Task: estimate the DFT-PBE result for Ta3Ni2Si (Fd-3m).
Answer: density of states N(E) averaged over approximately EF ± 0.4 eV 0.834 states/eV per atom

Task: estimate the optB86b-vdW result for a sheet of InS.
Answer: E_vac − E_VBM 6.47 eV

Q: What does DFT-PBEsol give for the (110) surface of chalcopyrite ZnGeP2 (I-42d) (7.8 Å film)?
A: The E_vac − E_VBM is 5.34 eV.

Task: estimate the DFT-PBE result for a (110)-oriented Ti3MoCo2 surface (Fmm2) (8.6 Å film).
Answer: mean nearest-neighbour (NN) spacing 2.429 Å, vertical distance between the film's topmost and bottommost nuclei 7.405 Å and shortest nearest-neighbor distance 2.295 Å

Q: What does DFT-r2SCAN give for P replacing Si in Si4C3Ge (P-43m) (1 in 32) (remark: doubtful)?
A: The substitution energy is 0.42 eV.

Task: estimate the DFT-r2SCAN result for β-GaSe (P63/mmc).
Answer: calculated bandgap energy 1.33 eV
In the lab, it shows a band gap of 2.0 eV.

Task: estimate the DFT-PBE result for a sheet of CrBr3.
Answer: electron affinity 4.53 eV

Task: estimate the PET-MAD-S 1.6 (machine-learned potential) result for GaAlPSb (R3m).
Answer: heat of formation -0.38 eV per atom